Computed values

compound & symmetry & system & experiment & functional & remark & result \\
\hline
tungsten(IV) oxide (WO$_2$) & - & two-dimensional crystal & - & PBEsol & - & E$_{vac}$ − E$_{CBM}$ 4.91 eV \\
ZrTiSiGe & Pmm2 & - & - & LDA & - & density of states within about 0.2 eV of the Fermi energy 0.513 states/eV per atom \\
A15 Nb3Sn & Pm-3n & - & band gap = 0 eV (A15, a metal, no gap) & r²SCAN & - & theoretical electronic band gap 0.00 eV \\
Li$_4$MgZnSiGeO$_8$ & Pm & at 4.5 GPa & - & PBEsol & - & unit-cell parameter a 4.880 Å; b lattice parameter 6.131 Å; length of lattice vector c 5.338 Å; mass density 3.599 g cm⁻³; nearest-neighbor distance averaged over all atoms 1.778 Å; minimum distance from Ge to its nearest neighbors 1.751 Å \\
InGa$_3$Al$_2$P$_6$ & Cm & - & - & PBE & - & directionally averaged hole effective mass (harmonic mean) 0.247 m_e \\
La$_2$GeBr$_2$ & R$\bar{3}$m & constrained to the La$_2$GeI$_2$ lattice & - & rev-vdW-DF2 & - & conduction-band effective mass 0.46 m_e \\
Na$_4$MgTe$_2$Cl$_2$ & I4/mmm & uniaxial [110] strain of -0.75% & - & PBE & - & average volume per atom 26.3 Å3/atom \\
Ru$_2$GeO & P$\bar{6}$m2 & - & - & MACE-MPA-0 (machine-learned potential) & without LO-TO splitting & highest Γ-point phonon frequency 378 cm^-1 \\
WSnS$_4$ & P3m1 & - & - & r²SCAN & - & density of states within about 0.2 eV of the Fermi energy 0.219 states/eV per atom \\
ZrMo3Te8 & Pm & -1.2% uniaxial strain along [001] & - & r²SCAN & - & density of states within about 0.4 eV of the Fermi energy 0.472 states/eV per atom \\
CdMnZnSe$_3$ & Imm2 & - & - & PET-OMat-S (machine-learned potential) & not the ground state & formation enthalpy -0.57 eV/atom \\
Au$_2$CdSnS$_4$ & I$\bar{4}$2m & - & - & PET-OMat-S+D3(BJ) (machine-learned potential) & - & wavenumber of the lowest-lying optical phonon at the Brillouin zone centre (negative if imaginary) -36.27 cm^-1 \\
InGa3Te4 & P3m1 & - & - & LDA & - & average volume per atom 30.4 Å3/atom \\
HfWN$_2$ & P$\bar{6}$m2 & uniaxial [0001] strain of +2.4% & - & PBEsol & - & density of states within about 0.2 eV of the Fermi energy 0.131 states/eV per atom; elastic strain energy 10.12 meV per atom; uniaxial stress (tension positive) 13.06 GPa \\
HfCo6Ge6 & P6/mmm & +2% uniaxial strain along [11-20] & - & PBEsol & - & density of states within about 0.4 eV of the Fermi energy 0.715 states/eV per atom; elastic strain energy 4.175 meV per atom; uniaxial stress (tension positive) 5.220 GPa \\
Nb$_3$AlC$_2$ & P6$_3$/mmc & - & - & WC & - & density of states within about 0.4 eV of the Fermi energy 0.289 states/eV per atom \\
H$_2$NbBiO$_6$ & R$\bar{3}$ & - & - & r²SCAN & doubtful: it includes the strain energy of another functional's geometry & formation enthalpy -1.32 eV/atom \\
TiGe$_2$O$_6$ & C2 & - & - & SevenNet-l3i5 (machine-learned potential) & - & bulk modulus B 22 GPa \\
TaNb$_2$CN$_2$ & Immm & uniaxial [010] strain of +1.5% & - & revPBE & - & density of states within about 0.2 eV of the Fermi energy 0.439 states/eV per atom \\
Sb$_2$STe$_2$ & - & two-dimensional crystal & - & LDA & - & theoretical minimum vertical band gap 0.822 eV \\
ScBa$_2$BiO$_6$ & P4/mmm & +4.5% biaxial strain in (001), no Poisson relaxation & - & PET-OMat-S (machine-learned potential) & - & elastic strain energy 49.30 meV per atom; mean in-plane stress σ$_∥$ (positive = tensile) 10.01 GPa \\
WRh$_3$ & P6$_3$/mmc & (0001) plane strained biaxially by -2% & - & SevenNet-l3i5 (machine-learned potential) & - & elastic strain energy 17.20 meV per atom; mean in-plane stress σ$_∥$ (positive = tensile) -9.963 GPa \\
H$_4$PF & P6$_3$mc & - & - & PBE & doubtful & directionally averaged hole effective mass (harmonic mean) 5.550 m_e \\
Zn$_3$S$_2$Se & I$\bar{4}$m2 & (001) plane strained biaxially by -1.5% & - & PBEsol & without LO-TO splitting & highest Γ-point phonon frequency 329 cm^-1 \\
rock-salt LiCl & Fm-3m & +2% biaxial strain in the (110) plane, other dimensions held & LiCl (Fm-3m): highest zone-centre phonon = 201 cm⁻¹ (film, far-infrared transmission) & LDA & without LO-TO splitting & highest Γ-point phonon frequency 210 cm^-1 \\
MnCo$_2$Pd$_5$ & Pm & - & - & MACE-MPA-0 (machine-learned potential) & - & average volume per atom 14.4 Å3/atom \\
Sc$_2$InAlO$_6$ & R3 & - & - & LDA & - & formation enthalpy -3.28 eV/atom \\
MoTiS2Te2 & - & sheet & - & PBEsol & - & density of states within about 0.2 eV of the Fermi energy 0.857 states/eV per atom \\
hafnium(IV) sulfide (HfS$_2$) & - & two-dimensional crystal, in-plane ε$_{xx}$ = ε$_{yy}$ = +1.5% & - & SevenNet-0 (machine-learned potential) & without LO-TO splitting & highest Γ-point phonon frequency 315 cm^-1 \\
AuCuSn$_2$ & Pnnm & (100) plane strained biaxially by +3% & - & PBE & - & average volume per atom 22.6 Å3/atom \\
BaSr$_2$Nb$_3$O$_9$ & P4/mmm & (001) plane strained biaxially by -0.75% & - & PBEsol & - & mean in-plane stress σ$_∥$ (positive = tensile) -3.034 GPa \\
Cr$_3$MoO$_{12}$ & Pmm2 & - & - & LDA & doubtful: it includes the strain energy of another functional's geometry & formation enthalpy -2.00 eV/atom \\